According to PET-OMAD-S (machine-learned potential), the Li-Au-Ag-Sn compound Li2AuAgSn2 [P-6m2] (+1% (0001) biaxial strain) has an atomic volume of 19.3 Å³ per atom. In the lab, InN (P63mc) shows a volume of 15.39 Å³/atom (diffraction). According to GFN1-xTB (tight binding), InN (indium nitride) [F-43m] has an atomic volume of 17.4 Å³ per atom. According to GGA-PBE, Ge3Si5C4 [Pm] (at 5 GPa) has an atomic volume of 13.2 Å³ per atom. As measured, CuCr2O4 (I41/amd) has a volume of 10.10 Å³/atom (293 K, diffraction). At the GGA-PBEsol level, cubic spinel CuCr2O4 shows an atomic volume of 10.0 Å³ per atom. At the GGA-PBEsol level, the Ti-Mo-Al compound Ti3MoAl8 [Imm2] (-3% strain applied along the [100] axis) shows an atomic volume of 15.2 Å³ per atom. According to PET-MAD-S 1.6 (machine-learned potential), Mg2PbP2 (magnesium lead phosphide) [P-4m2] has an atomic volume of 22.2 Å³ per atom. Experimentally, unstrained Ti (P63/mmc) has a volume of 17.66 Å³/atom (diffraction). At the GFN1-xTB (tight binding) level, α-Ti [P63/mmc] (-1.6% biaxial strain in the (10-10) plane) shows an atomic volume of 17.9 Å³ per atom. At the CHGNet 0.3.0 (machine-learned potential) level, rhombohedral double perovskite Ba2BiTaO6 (-3% (10-10) biaxial strain) shows an atomic volume of 15.9 Å³ per atom. At the GFN1-xTB (tight binding) level, AlB4N4P [R3m] (-0.75% (0001) biaxial strain) shows an atomic volume of 8.1 Å³ per atom. At the GGA-PBE level, ordered Zn0.5Cd0.5WO4 [P2] (+1.6% strain applied along the [100] axis) shows an atomic volume of 12.4 Å³ per atom. At the MACE-MPA-0 (machine-learned potential) level, Hf3Zr [Pmm2] shows an atomic volume of 22.7 Å³ per atom. At the DFT-LDA level, ZrTaNbN3 (zirconium tantalum niobium nitride) [C2] shows an atomic volume of 10.8 Å³ per atom. According to SevenNet-0 (machine-learned potential), Ga2NP [P3m1] has an atomic volume of 16.8 Å³ per atom. According to PET-OMat-S (machine-learned potential), SbGaAl2N4 [P3m1] has an atomic volume of 12.8 Å³ per atom. According to GGA-PBEsol, InCuO (indium copper oxide) [Cmme] (under an applied pressure of 10 GPa) has an atomic volume of 13.9 Å³ per atom. At the GGA-PBEsol level, B2 ErZn (-1% strain applied along the [110] axis) shows an atomic volume of 21.4 Å³ per atom. Measurements on Li2SrSnS4 (I-42m) at ambient pressure find a volume of 21.94 Å³/atom (296 K, diffraction). According to optB88-vdW, Li2SrSnS4 (lithium strontium tin sulfide) [I-42m] (under an applied pressure of 3 GPa) has an atomic volume of 21.1 Å³ per atom. According to PET-MAD-S 1.6 (machine-learned potential), MgBi2O5 (magnesium bismuth oxide) [Cmcm] (under an applied pressure of 3 GPa) has an atomic volume of 15.1 Å³ per atom. Measurements on unstrained MnSb2S4 (Pnma) find a volume of 22.45 Å³/atom (diffraction). According to rev-vdW-DF2, monoclinic MnSb2S4 (+1.5% (001) biaxial strain) has an atomic volume of 23.0 Å³ per atom. At the DFT-LDA level, HfS2 (hafnium sulfide) [Fm-3m] shows an atomic volume of 19.0 Å³ per atom. According to SevenNet-0 (machine-learned potential), La2ScAlO6 (lanthanum scandium aluminum oxide) [P-6m2] has an atomic volume of 14.6 Å³ per atom. Measurements on Ag (Fm-3m) find a volume of 17.05 Å³/atom (293 K, diffraction). According to GGA-PBE, Ag has an atomic volume of 17.8 Å³ per atom. According to PET-OMat-S (machine-learned potential), Mo3C2P [R32] (+2% (0001) biaxial strain) has an atomic volume of 12.2 Å³ per atom. At the r2SCAN meta-GGA level, the Ag-Cu-Al compound AgCu2Al3 [Fmm2] shows an atomic volume of 14.7 Å³ per atom. According to PET-OMat-S (machine-learned potential), LiCo2S2O2 [Cm] (+0.8% (001) biaxial strain) has an atomic volume of 12.5 Å³ per atom. According to GGA-PBE, Cs3Bi [Fm-3m] (at 2 GPa) has an atomic volume of 45.6 Å³ per atom. At the GGA-PBEsol level, ordered Ba0.5Sr0.5GeS3 [P-6m2] shows an atomic volume of 22.3 Å³ per atom. According to MACE-MPA-0 (machine-learned potential), In3PAs2 [Pmm2] (-2% (001) biaxial strain) has an atomic volume of 28.2 Å³ per atom. At the SevenNet-l3i5 (machine-learned potential) level, the Au-Ag-Sn compound AuAgSn2 [P3m1] shows an atomic volume of 23.9 Å³ per atom. As measured, unstrained PdTe2 (P-3m1) has a volume of 23.90 Å³/atom (113 K, diffraction). At the GGA-PBE level, PdTe2 (palladium telluride) [P-3m1] (+2% (0001) biaxial strain) shows an atomic volume of 25.6 Å³ per atom. According to rev-vdW-DF2, ordered Si0.25Ge1.75Mo [Pm] (+1% (001) biaxial strain) has an atomic volume of 16.3 Å³ per atom. At the GGA-PBE level, Ga4P2AsSb [Cm] shows an atomic volume of 23.7 Å³ per atom.